BeV4Se8 (No. 216), temperature: 300
functional: Boltzmann equation in r²SCAN
mean relative spectral width of the phonon modes at 300 K from Boltzmann transport theory at the r²SCAN level: 0.91 %
ratio of coherence conductivity κ_c to total lattice thermal conductivity κ_L at 300 K (BTE with the r2SCAN functional): 1.32 %

dicalcium plumbide (No. 62)
functional: HSE06 with spin-orbit coupling
HSE06 band gap including spin–orbit coupling: 0.27 eV
E_inv (HSE06, negative for inverted bands): 0.31 eV
HSE06 topological band gap: 0.00 eV

YSiS (P4/nmm)
functional: r²SCAN, for the best-conducting or the mean polarisation
remark: above a zero of ε1 at 1.63 eV that is too damped to count
lowest plasmon energy (best-conducting or mean polarization): 17.68 eV

GeSi4C5 (No. 82), (120)-oriented surface
functional: r²SCAN
ionization energy: 5.51 eV

Li8InGa7Te16 (P-4)
functional: r²SCAN+rVV10
incompressibility: 31 GPa

Sn2Sb2Se5 (No. 164), temperature: 900, bands: hse06, carriers: holes, doping: 19
functional: phonons at Γ and the response to a field (r²SCAN)
effective polar-mode energy E_po: 19 meV

tolbachite (copper(II) chloride)
functional: r²SCAN
mean atomic volume: 22.9 Å³ per atom
experimental value: volume 21.92 Å³/atom (diffraction)

Na4SrBi2 (No. 227)
functional: an independent-particle absorption spectrum (r²SCAN, shifted to HSE06+D3's gap)
calculated absorption onset offset E_onset − E_g: 0.06 eV

ScS (P63/mmc), spin-orbit: if heavy
functional: linear response in r²SCAN
dimensionless e-ph coupling constant: 0.33
experimental value: ScS (rocksalt, Fm-3m): electron–phonon coupling constant 0.61 (ceramic, by McMillan's formula, specific heat with McMillan formula)

Na3MgP (No. 129)
functional: r²SCAN, harmonic
minimum optical phonon frequency at q = 0 (r2SCAN, imaginary given as negative): 50 cm-1
largest vibrational wavenumber at the Brillouin-zone centre (r2SCAN, LO shift omitted): 361 cm-1
r2SCAN frequency of the softest cell-doubling mode (imaginary shown as negative): 19 cm-1
r²SCAN minimum phonon frequency (negative if imaginary, otherwise set to 0): 0 cm-1
max. phonon freq. (r2SCAN): 368 cm-1
mean phonon wavenumber at the r²SCAN level: 156 cm-1

Zn4Sn3TaN8 (No. 8), wavelength: 633, thickness: 10
functional: r²SCAN
CIE a*: 0.00
CIE 1976 colour parameter b*: -6
C*: 6
solar-weighted absorptance of a planar surface: 79 %
visible light transmission (VLT) at 10 nm film thickness: 86 %
spectral width of the hyperbolic region: 0.16 eV

tetragonal TaNi3, (001)-oriented surface, NM calculation
functional: r²SCAN
E_surf: 2.79 J/m^2